DFT results

## W3MoC4 [No. 187]
DFT (PBEsol) results
lowest zone-centre optic mode frequency (negative when imaginary): 122.5 cm⁻¹
phonon contribution to the basal-plane electrical resistivity at 300 K: 9.635 uOhm cm
phonon-induced electrical resistivity in the c direction at 300 K: 12.55 uOhm cm
electron-phonon coupling constant λ: 0.157
electron mean free path at 300 K: 24.02 nm

## Lu2HfO5 [No. 15]
AK13 results
theoretical E_gap: 5.36 eV

## Hg5S3Te2 [No. 44]
Stillinger-Weber (force field) results
Voigt–Reuss–Hill shear modulus: 18.07 GPa
E_VRH: 48.83 GPa
Poisson's ratio (Voigt–Reuss–Hill average): 0.352
polycrystalline longitudinal sound velocity: 3.145 km/s
vt (polycrystal): 1.505 km/s
Debye temperature from elastic wave velocities: 165.5 K

## HfZr4 [Immm], +2% biaxial strain in the (010) plane
HSE06 hybrid DFT results
lowest zone-centre optic mode frequency (negative when imaginary): 63.60 cm⁻¹

## NaTlS [No. 156]
DFT (PBEsol) results
remark: without LO-TO splitting
maximum zone-center phonon frequency (no LO-TO splitting): 214 cm⁻¹

## potassium tantalate (KTaO3) [No. 65]
TM results
structural energy difference relative to the Pm-3m form: 45.01 meV per atom

## BeCdZn2Te4 [Cm]
HSE06 hybrid DFT results
formation energy from the elements: -0.55 eV per atom

## chromium phosphide (CrP) [No. 63]
DFT (PBEsol) results
formation energy from the elements: -0.40 eV per atom
measured: CrP (Pnma): formation enthalpy = -124.2 kJ/mol, or -0.6434 eV/atom (298.15 K, chemical vapour transport equilibria)

## titanium trialuminide (TiAl3) [No. 221], under an applied pressure of 12 GPa
HSE06 hybrid DFT results
density of states within about 0.2 eV of the Fermi energy: 0.451 states/eV per atom
average band velocity magnitude at EF: 6.097 10⁵ m/s

## MgY2Zn [Fm-3m]
HISS results
theoretical E_gap: 0.00 eV

## CsRb2Ir3Te6 [Cm]
DD-r2SCANH results
theoretical E_gap: 1.53 eV

## KTaAs2 [No. 122], -0.8% (001) biaxial strain
PET-OMat-S (machine-learned potential) results
energy difference ΔE with respect to the unstrained lattice: 0.422 meV per atom
average of the two in-plane principal stresses (tension taken as positive): -0.231 GPa

## sphalerite (zinc sulfide), +1% (110) biaxial strain
evGW0@r2SCAN results
theoretical E_gap: 3.63 eV
measured: unstrained ZnS (zincblende, F-43m): band gap = 3.68 eV (300 K)

## GaAl2BN4 [No. 82]
PET-OMat-S (machine-learned potential) results
lowest zone-centre optic mode frequency (negative when imaginary): 273.9 cm⁻¹

## Ta2WNi [No. 123]
HSE06 hybrid DFT results
remark: without LO-TO splitting
maximum zone-center phonon frequency (no LO-TO splitting): 213 cm⁻¹

## CaNiPdSi2 [No. 119]
DFT (PBEsol) results
lowest zone-centre optic mode frequency (negative when imaginary): 136.0 cm⁻¹